Calculated properties

DFT-r2SCAN run on cubic YMgCu4 [F-43m] finished: Y 4d PDOS per atom integrated over occupied states = 2.6, centroid of the occupied Y 4d PDOS (EF = 0) = -2.53 eV, Cu 3d PDOS per atom integrated over occupied states = 9.8, centroid of the occupied Cu 3d PDOS (EF = 0) = -3.17 eV
DFT-r2SCAN run on monoclinic K3Ce2NpN6 [C2/m] finished: energy separation between the two highest valence bands = 0.22 eV
r²SCAN+U run on orthorhombic Ni3OF5 [Pmn21] finished: hole effective mass along the c axis = 2.2 m_0, mh* along a = 3.8 m_0, hole eff. mass (b direction) = 26 m_0
DFT-r2SCAN run on hexagonal Sc3RhIn3Sn2 [P-62m] finished: CIE L* = 76, CIE a* = -4, CIELAB b* (+ yellow, − blue) = -2, CIELAB chroma C* = 5
DFT-r2SCAN run on orthorhombic Y3Ru4Ga4 [Immm], 99Ru Mössbauer spectroscopy finished: site-averaged isomer shift δIS (rel. to Ru metal) = -0.26 mm/s
DFT-r2SCAN run on Ag3SeF8 [C222] finished: average QTAIM atomic volume of Ag = 19.9 Å3, average QTAIM atomic volume of Se = 9.7 Å3, average QTAIM atomic volume of F = 15.4 Å3
DFT-r2SCAN run on cubic CoAl12 [Im-3] finished: B0 = 96 GPa
r²SCAN+rVV10 run on trigonal Cs3KTl2H6 [P-3m1] finished: computed min. direct gap (incl. SOC) = 2.10 eV
DFT-r2SCAN run on MgZr [P-3m1] finished: average net Bader charge per Mg atom = 0.48 e
r²SCAN+U run on triclinic Al9CrO12(BO3)2 [P1] finished: C44 = 86.4 GPa, C55 = 80.6 GPa, C66 = 101 GPa, C14 = 5.4 GPa, C15 = 0.3 GPa, C16 = -1.2 GPa
r²SCAN shifted to the HSE06 gap run on triclinic NiSnOS [P-1] finished: computed absorption onset relative to the band gap = 0.40 eV, direct absorption onset at α = 10 μm⁻¹ = 2.09 eV, direct absorption coefficient at 589 nm = 11 per μm, theoretical maximum power conversion efficiency of a 0.5 μm thick solar cell from direct absorption = 17.9 %
DFT-r2SCAN run on orthorhombic Au2PbP2 [Cmcm] finished: heat of formation = -0.18 eV per atom
DFT-r2SCAN run on A-type samaria finished: average volume per atom = 14.7 Å³/atom [observed: Sm2O3 (C2/m): volume 14.97 Å³/atom (diffraction)]
r²SCAN+rVV10 shifted to the HSE06 gap run on monoclinic Tl2Ag2USe4 [C2/m] finished: computed absorption onset relative to the band gap = 0.09 eV, direct absorption onset at α = 10 μm⁻¹ = 2.47 eV, direct absorption coefficient at 589 nm = 3.3 per μm, theoretical maximum power conversion efficiency of a 0.5 μm thick solar cell from direct absorption = 26.0 %
r²SCAN+rVV10 run on orthorhombic USeI [Pmmn] finished: U 6d PDOS per atom integrated over occupied states = 1.9, U 5f PDOS per atom integrated over occupied states = 3.2, mean energy of the filled uranium 5f states measured from the valence band edge = -0.29 eV, Se 4p PDOS per atom integrated over occupied states = 4.5, mean energy of the filled selenium 4p states measured from the valence band edge = -3.51 eV, I 5p PDOS per atom integrated over occupied states = 5.2
DFT-r2SCAN run on monoclinic Ti3TaN [C2/m] finished: ρλ along the worst axis = 39.7 ×10⁻¹⁶ Ω m²
r²SCAN+rVV10 run on Ba8RhAu2 [C2/m] finished: number of electrons outside the atoms per formula unit = 0.12
r²SCAN+rVV10 run on orthorhombic USe2Br [Cmcm] finished: heat of formation = -1.28 eV per atom
r²SCAN+rVV10 run on tetragonal KLi2AsSe4 [I-42m] finished: average net Bader charge per K atom = 0.80 e, average net Bader charge per Li atom = 0.89 e, average net Bader charge per As atom = 0.69 e, average net Bader charge per Se atom = -0.82 e
DFT-r2SCAN run on tetragonal Er5Au2Sb [I4/mcm] finished: ρλ along the worst axis = 31.3 ×10⁻¹⁶ Ω m²
DFT-r2SCAN run on hexagonal MnNiAs [P-62m] finished: average net Bader charge per Mn atom = 0.91 e, average net Bader charge per Ni atom = -0.05 e, average net Bader charge per As atom = -0.85 e
r²SCAN+rVV10 run on NbNi2Te3 [P21/m] finished: DOS at the Fermi level (SOC included) = 0.44 per eV per atom
DFT-r2SCAN run on HfTi5C6 [C2/m] finished: average net Bader charge per Hf atom = 2.02 e, average net Bader charge per Ti atom = 1.79 e, average net Bader charge per C atom = -1.83 e
r²SCAN+U+rVV10 run on NaTlMnBr6 [P312] finished: maximum spin moment within an atomic sphere = 4.53 μB
DFT-HSE06 run on orthorhombic Cs3FeS3 [Cmce] finished: computed minimum direct energy gap = 2.82 eV
DFT-HSE06 run on monoclinic C9H17NO3 [P21] finished: computed energy band gap = 6.55 eV
DFT-r2SCAN run on tetragonal VNi5Zn4 [P4/mmm] finished: unscreened Drude plasma energy = 4.96 eV, lowest principal unscreened plasma frequency = 4.80 eV, energy of the lowest-lying plasmon = 13.69 eV, plasmonic FOM (−Re ε/Im ε) at 633 nm = 0.38, solar absorptivity of the opaque material = 36 %, light transmittance τv of a 10 nm layer = 27 %
DFT-r2SCAN run on triclinic Ba3Sr(C2O4)4 [P1] finished: electron density-of-states effective mass = 8.8 m_0, Nc at 300 K = 6.6e+20 per cm³, energy difference between the first and second conduction bands = 0.00 eV, mh* = 7.9 m_0, hole density-of-states effective mass = 10 m_0, 300 K effective density of valence-band states NV = 8.1e+20 per cm³
r²SCAN+rVV10 run on rhombohedral AuSnSe2 [R-3m] finished: N_5d(EF) of Au in states/(eV·Au atom) = 0.097, N_5s(EF) of Sn in states/(eV·Sn atom) = 0.50, N_5p(EF) of Sn in states/(eV·Sn atom) = 0.025, N_4p(EF) of Se in states/(eV·Se atom) = 0.51
r²SCAN+rVV10 run on triclinic C10H8BrNO2 [P-1] finished: E_above_hull = 243 meV per atom, cohesion energy = 5.11 eV per atom, volumetric mass density = 1.86 g cm⁻³
r²SCAN+rVV10 run on monoclinic ordered Sn0.5Ge0.5Te [Pm] finished: electron density-of-states effective mass = 0.20 m_0, Nc at 300 K = 2.2e+18 per cm³, energy difference between the first and second conduction bands = 0.12 eV, mh* = 0.10 m_0, hole density-of-states effective mass = 0.11 m_0, 300 K effective density of valence-band states NV = 8.8e+17 per cm³
DFT-r2SCAN run on tetragonal ScAu2Al2 [I4/mmm] (remark: elastically unstable) finished: C11 = 73.1 GPa, C12 = 144 GPa, C13 = 111 GPa, C33 = 182 GPa, C44 = 33.5 GPa, C66 = 55.9 GPa